formula, space group, case, measured, functional, average volume per atom [Å³/atom]
ordered Zr0.5Ti0.5PtSi2, "Amm2, no. 38", "(1,1) superlattice", -, r2SCAN meta-GGA, 15.9
GaPd, "Pm-3m, no. 221", -, "GaPd (P213): volume 14.68 Å³/atom (295 K, diffraction)", MS2, 14.5
1T-TiLiS2, "P-3m1, no. 164", -, volume 16.03 Å³/atom (diffraction), GGA-PBEsol, 15.3
Al3Ta2, "C2/m, no. 12", -, -, r2SCAN meta-GGA, 16.4
ordered Sr0.5Ca0.5RhO, "Pmmm, no. 47", "(2,2) superlattice", -, r2SCAN meta-GGA, 16.7
Co2Ni, Pnma, -, -, SevenNet-0 (machine-learned potential), 10.9
CsBaSb, P63/mmc, -, -, GGA-PBEsol, 40.1
IrErGe3, "I4mm, no. 107", -, -, GGA-PBEsol, 18.8
ZnAg2BaSi, "Imm2, no. 44", -, -, HSE06 hybrid DFT, 23.1
ScLuSe2, "P-3m1, no. 164", "(4,4) superlattice", -, r2SCAN meta-GGA, 21.4
ordered TiIrSi0.5Ge0.5, "Pmn21, no. 31", -, -, GGA-PBEsol, 14.6
ordered Ta0.5Nb0.5Pd3, "P21/m, no. 11", "(2,2) superlattice", -, GGA-PBEsol, 15.0